Measurements on Ge2Pt (Pnnm) find a volume of 17.39 Å³/atom (diffraction). Calculations on Ge2Pt in Pnnm, orthorhombic with HSE12s yield a cell volume per atom of 17.5 Å³ per atom.